rVV10 gives Al2B [P63/mmc] an atomic volume of 15.7 Å³/atom.

r2SCAN predicts that InGa3As2Sb2 [R3m] (+3% biaxial strain in the (11-20) plane) has an atomic volume of 28.4 Å³/atom.

HSE06 gives cubic Ag1 Rh2 Sn1 [Fm-3m] an atomic volume of 15.7 Å³/atom.

PBEsol predicts that orthorhombic Cu5 Ti1 [Cmmm] has an atomic volume of 12.2 Å³/atom.

EAM (force field) predicts that tetragonal Ti2 W1 [I4/mmm] (+3% biaxial strain in the (001) plane) has an atomic volume of 17.2 Å³/atom.

WC gives rhombohedral Ga1 Se2 Y1 [R-3m] an atomic volume of 25.6 Å³/atom.

OFR2 predicts that hexagonal Mo1 Rh1 [P-6m2] has an atomic volume of 14.4 Å³/atom.

PET-OMAD-S (machine-learned potential) predicts that Ag2HgGeS4 [I-42m] (-2% biaxial strain in the (001) plane) has an atomic volume of 22.1 Å³/atom.

rVV10 gives FeSi2 [P4/mmm] an atomic volume of 12.7 Å³/atom. In experiments on it, the volume is 12.88 Å³/atom (diffraction).

TM gives Ni5ZnSe [P4/mmm] an atomic volume of 11.9 Å³/atom.

LDA predicts that orthorhombic silicon monosulfide [Cmc21] has an atomic volume of 21.0 Å³/atom.

LDA predicts that hexagonal Ga2 Ni1 Pd1 Ti2 [P-6m2] (at 12 GPa) has an atomic volume of 12.8 Å³/atom.